With r2SCAN meta-GGA, we obtain for Ru3Ag (No. 65) a density of states within about 0.2 eV of the Fermi level of 1.299 states/eV per atom and a mean Fermi velocity of 3.633 10⁵ m/s. With optB86b-vdW, we obtain for TiRu2Cu (No. 123) a density of states within about 0.2 eV of the Fermi level of 1.132 states/eV per atom and a mean Fermi velocity of 3.347 10⁵ m/s. Calculations on HfTaC2 (P4/mmm) with AM05 yield a density of states within about 0.2 eV of the Fermi level of 0.266 states/eV per atom, a mean Fermi velocity of 8.034 10⁵ m/s, a shear modulus (Hill average) of 225.6 GPa, a Young's modulus (Hill average) of 541.9 GPa, an elastic constant C11 of 582.5 GPa and an elastic constant C12 of 207.3 GPa. In experiments on HfTaC2 (alloy, Fm-3m), the Young's modulus is 549 GPa (95.7% dense). With DFT (PBE), we obtain for Cu2Co2N (P4/mmm) (remark: doubtful) a density of states within about 0.2 eV of the Fermi level of 1.174 states/eV per atom. Calculations on rock-salt BP with DFT (PBE) yield a density of states within about 0.2 eV of the Fermi level of 0.376 states/eV per atom, a mean Fermi velocity of 10.99 10⁵ m/s and an energy relative to the wurtzite structure of 1054 meV/atom. With r2SCAN meta-GGA, we obtain for Cd3BN3 (No. 123) (uniaxially strained by +2% along [100], zero transverse strain) a density of states within about 0.2 eV of the Fermi level of 0.080 states/eV per atom, an energy relative to the unstrained cell of 3.345 meV/atom and a uniaxial stress, positive in tension of 3.931 GPa. With rev-vdW-DF2, we obtain for NbWS4 (No. 8) (uniaxially strained by -4.5% along [010], zero transverse strain) a density of states within about 0.2 eV of the Fermi level of 0.524 states/eV per atom, an energy relative to the unstrained cell of 28.04 meV/atom and a uniaxial stress, positive in tension of -11.09 GPa. Calculations on AgSb3 (No. 221) (in the unit cell of AgBi3) with DFT (PBEsol) yield a density of states within about 0.2 eV of the Fermi level of 0.779 states/eV per atom. Calculations on L10 PtFe with BLYP yield a density of states within about 0.2 eV of the Fermi level of 0.621 states/eV per atom, a mean Fermi velocity of 5.207 10⁵ m/s, a spin polarisation near the Fermi level of -39.29 % and a largest spin moment on one atom of 2.894 μB. When it is measured, the ordered moment is 2.8 μB (for Fe, by neutron diffraction, on a bulk sample). With DFT (PBEsol), we obtain for ScTe (No. 225) a density of states within about 0.2 eV of the Fermi level of 0.715 states/eV per atom, a mean Fermi velocity of 5.818 10⁵ m/s and an energy relative to the NiAs type structure of 70.47 meV/atom. Calculations on Sc2PCl (No. 69) (P = 3 GPa) with LDA (VWN) yield a density of states within about 0.2 eV of the Fermi level of 0.690 states/eV per atom. With DFT (PBEsol), we obtain for beta′-AgZn (Pm-3m) a density of states within about 0.2 eV of the Fermi level of 0.240 states/eV per atom, a shear modulus (Hill average) of 28.79 GPa, a Young's modulus (Hill average) of 79.92 GPa, an elastic constant C11 of 127.2 GPa, an elastic constant C12 of 114.4 GPa and an elastic constant C44 of 68.29 GPa. As measured, AgZn (Pm-3m) has a C11 of 101.9 GPa (ultrasonic pulse-echo data of Matsuo 1980) and a C44 of 54.8 GPa (ultrasonic pulse-echo data of Matsuo 1980). Calculations on Co4HfZrSi4 (No. 65) (+3% (001) biaxial strain, out-of-plane dimension fixed) with DFT (PBEsol) yield a density of states within about 0.2 eV of the Fermi level of 0.572 states/eV per atom, an energy relative to the unstrained cell of 33.27 meV/atom and a mean in-plane stress, positive in tension of 12.75 GPa. With DFT (PBEsol), we obtain for Si2CGe (No. 160) a density of states within about 0.2 eV of the Fermi level of 0.139 states/eV per atom. Calculations on TiSi3C3Sn (No. 156) with DFT-LDA yield a density of states within about 0.2 eV of the Fermi level of 0.441 states/eV per atom and a largest spin moment on one atom of 0.000 μB. Calculations on NaAu2Cu2P4 (No. 164) with DFT (PBEsol) (remark: doubtful) yield a density of states within about 0.2 eV of the Fermi level of 0.395 states/eV per atom. Calculations on CoZrP2 (P4/nmm) (+2% uniaxial strain along [001]) with revPBE yield a density of states within about 0.2 eV of the Fermi level of 0.603 states/eV per atom. With AM05, we obtain for CrVCN (No. 160) a density of states within about 0.2 eV of the Fermi level of 0.733 states/eV per atom, a mean Fermi velocity of 2.200 10⁵ m/s, a spin polarisation near the Fermi level of 44.22 % and a largest spin moment on one atom of 1.683 μB. Calculations on W2PtAl5 (No. 123) with r2SCAN meta-GGA yield a density of states within about 0.2 eV of the Fermi level of 0.504 states/eV per atom. With r2SCAN meta-GGA, we obtain for Pt2Pd2GeSi3 (No. 6) (-1.2% uniaxial deformation along [100]) a density of states within about 0.2 eV of the Fermi level of 0.253 states/eV per atom, an energy relative to the unstrained cell of 1.202 meV/atom and a uniaxial stress, positive in tension of -2.216 GPa. Calculations on ordered Mg0.75Zn0.25Se (No. 221) with DFT (PBE) (remark: doubtful) yield a density of states within about 0.2 eV of the Fermi level of 0.054 states/eV per atom. With DFT (PBEsol), we obtain for TaVS5 (I4mm) (at 8 GPa) a density of states within about 0.2 eV of the Fermi level of 0.450 states/eV per atom. Calculations on ZrSi (No. 194) (-0.8% biaxial strain parallel to (0001)) with DFT (PBE) (remark: doubtful: the k-mesh, or the interpolation on it, may be too coarse) yield a density of states within about 0.2 eV of the Fermi level of 0.381 states/eV per atom and a mean Fermi velocity of 3.977 10⁵ m/s. With DFT-LDA, we obtain for Cd3NiO4 (I4mm) (remark: doubtful) a density of states within about 0.2 eV of the Fermi level of 0.169 states/eV per atom.